{"compound": "TiNiSn", "space_group": "I-4m2", "system": "Au substituting for Ni, under +0.75% of biaxial strain in the (001) plane, 1 in 8", "method": "GGA-PBE", "lattice parameter along the a axis [Å]": 4.238, "c-axis length [Å]": 6.008, "average distance from the impurity site to the 8 nearest atoms [Å]": 2.706, "volume change per atom [%]": 1.496}
{"compound": "NbP (niobium monophosphide)", "space_group": "#109", "method": "DFT-LDA", "lattice parameter along the a axis [Å]": 3.300, "c-axis length [Å]": 11.22, "measured": "a = 3.335, c = 11.379 Å (non-centrosymmetric tetragonal, 300 K, powder XRD)"}
{"compound": "PtSn₂S₆", "space_group": "#164", "system": "N atom occupying a S lattice site (NS) (site 1 of 3), 1-in-24 replacement", "method": "PBE+D3(BJ)", "lattice parameter along the a axis [Å]": 3.615, "c-axis length [Å]": 16.35, "average distance from the impurity site to the 3 nearest atoms [Å]": 2.138, "volume change per atom [%]": -1.398}
{"compound": "MnS (manganous sulfide)", "space_group": "#166", "system": "Sb atom occupying a Mn lattice site (SbMn), 1-in-14 replacement", "method": "r²SCAN", "lattice parameter along the a axis [Å]": 3.709, "c-axis length [Å]": 8.892, "average distance from the impurity site to the 6 nearest atoms [Å]": 2.759, "volume change per atom [%]": 2.552}
{"compound": "WMoP₂Br₂", "system": "2D form", "method": "GGA-PBE", "lattice parameter along the a axis [Å]": 3.263, "mean nearest-neighbour distance [Å]": 2.503, "height difference Δz between the highest and lowest atoms [Å]": 3.450, "average distance from Mo to its 6 nearest neighbors [Å]": 2.549, "average distance from W to its 6 nearest neighbors [Å]": 2.549}
{"compound": "Rh₂LiAs", "space_group": "#225", "system": "Pt atom occupying a Rh lattice site (PtRh), 1-in-16 replacement", "method": "GGA-PBEsol", "lattice parameter along the a axis [Å]": 5.866, "average distance from the impurity site to the 8 nearest atoms [Å]": 2.569, "volume change per atom [%]": 0.807}
{"compound": "AlTaO4", "space_group": "P2/c", "method": "GGA-PBE", "lattice parameter along the a axis [Å]": 4.562, "b lattice parameter [Å]": 5.516, "c-axis length [Å]": 4.930, "crystallographic density Dx [g/cm3]": 7.280, "mean nearest-neighbour distance [Å]": 1.917, "conventional unit-cell parameter β [deg]": 91.16, "measured": "AlTaO4 (alumotantite, Pbcn): density = 7.47 g/cm³"}
{"compound": "Mn₄SSe₇", "space_group": "#146", "method": "GGA-PBE", "lattice parameter along the a axis [Å]": 8.239, "c-axis length [Å]": 10.23}
{"compound": "In₂AsSb", "space_group": "#160", "method": "GGA-PBEsol", "lattice parameter along the a axis [Å]": 4.462, "c-axis length [Å]": 43.67, "crystallographic density Dx [g/cm3]": 5.641, "mean nearest-neighbour distance [Å]": 2.697, "shortest interatomic distance d_min [Å]": 2.631}
{"compound": "Al₃YN₄", "space_group": "#166", "method": "GGA-PBEsol", "lattice parameter along the a axis [Å]": 3.028, "c-axis length [Å]": 29.53, "crystallographic density Dx [g/cm3]": 4.799, "mean nearest-neighbour distance [Å]": 2.109, "average distance from Al to its 6 nearest neighbors [Å]": 2.088}
{"compound": "Zr2Co2BiSb", "space_group": "R3m", "method": "GGA-PBE", "lattice parameter along the a axis [Å]": 4.352, "c-axis length [Å]": 21.38}
{"compound": "Cd₃Br₄Cl₂", "space_group": "#2", "method": "r2SCAN+D3(BJ)", "lattice parameter along the a axis [Å]": 6.597, "b lattice parameter [Å]": 6.818, "c-axis length [Å]": 6.825, "crystallographic density Dx [g/cm3]": 4.852, "mean nearest-neighbour distance [Å]": 2.709, "average spacing between adjacent layers [Å]": 6.178}
{"compound": "VBiSe₄", "space_group": "#187", "system": "Pb atom occupying a Bi lattice site (Pb_Bi), 1-in-4 replacement", "method": "PBE+D3(BJ)", "lattice parameter along the a axis [Å]": 3.487, "average distance from the impurity site to the 6 nearest atoms [Å]": 2.909, "volume change per atom [%]": -0.442}
{"compound": "Ti₅SiN₈", "space_group": "#82", "method": "r²SCAN", "lattice parameter along the a axis [Å]": 7.012, "c-axis length [Å]": 6.916}
{"compound": "D023 ZrAl3", "space_group": "I4/mmm", "system": "Hg substituting for Al (site 3 of 3), 16.7% Hg", "method": "r²SCAN", "lattice parameter along the a axis [Å]": 4.101, "c-axis length [Å]": 17.22, "average distance from the impurity site to the 12 nearest atoms [Å]": 2.962, "volume change per atom [%]": 5.228}
{"compound": "Si₂GeSn", "space_group": "#156", "system": "B atom occupying a Si lattice site (BSi) (next to 1 Si and 3 Sn), 1-in-18 replacement", "method": "GGA-PBE", "lattice parameter along the a axis [Å]": 4.069, "c-axis length [Å]": 6.752, "average distance from the impurity site to the 4 nearest atoms [Å]": 2.231, "volume change per atom [%]": -2.728}
{"compound": "wurtzite indium monoarsenide", "method": "r²SCAN", "lattice parameter along the a axis [Å]": 4.311, "c-axis length [Å]": 7.083, "measured": "a = 4.274 Å (wurtzite)"}
{"compound": "PbSeO₃ (lead(II) selenite)", "space_group": "#11", "method": "rVV10", "lattice parameter along the a axis [Å]": 4.535, "b lattice parameter [Å]": 5.611, "c-axis length [Å]": 6.698, "measured": "a = 4.544, b = 5.514, c = 6.634 Å (single crystal, single-crystal X-ray diffraction, on the paper's own axes)"}
{"compound": "SnGe₉", "space_group": "#8", "method": "r²SCAN", "lattice parameter along the a axis [Å]": 7.067, "b lattice parameter [Å]": 4.080, "c-axis length [Å]": 16.83}
{"compound": "Al₄P₃As", "space_group": "#6", "system": "Se atom occupying a P lattice site (SeP) (site 1 of 3), 1-in-12 replacement", "method": "r²SCAN", "lattice parameter along the a axis [Å]": 6.413, "b lattice parameter [Å]": 3.908, "c-axis length [Å]": 6.777, "average distance from the impurity site to the 4 nearest atoms [Å]": 2.543, "volume change per atom [%]": 0.822}
{"compound": "Cu2O", "space_group": "Pn-3m", "method": "GGA-PBE", "lattice parameter along the a axis [Å]": 4.297, "crystallographic density Dx [g/cm3]": 5.989, "mean nearest-neighbour distance [Å]": 1.861, "shortest interatomic distance d_min [Å]": 1.861, "measured": "a = 4.27 Å (cuprite), density = 6 g/cm³ (293 to 298 K)"}
{"compound": "TiZrSi₄", "space_group": "#22", "system": "Ta atom occupying a Zr lattice site (TaZr), 1-in-6 replacement", "method": "GGA-PBE", "lattice parameter along the a axis [Å]": 4.945, "b lattice parameter [Å]": 8.475, "c-axis length [Å]": 8.763, "average distance from the impurity site to the 10 nearest atoms [Å]": 2.725, "volume change per atom [%]": -1.230}
{"compound": "LaSbTe", "space_group": "#129", "method": "GGA-PBEsol", "lattice parameter along the a axis [Å]": 4.358, "c-axis length [Å]": 9.446, "crystallographic density Dx [g/cm3]": 7.188, "mean nearest-neighbour distance [Å]": 3.166, "shortest interatomic distance d_min [Å]": 3.082, "measured": "a = 4.44 Å"}
{"compound": "PdTiMoS6", "space_group": "Cm", "method": "r2SCAN+D3(BJ)", "lattice parameter along the a axis [Å]": 11.64, "b lattice parameter [Å]": 3.174, "c-axis length [Å]": 9.747}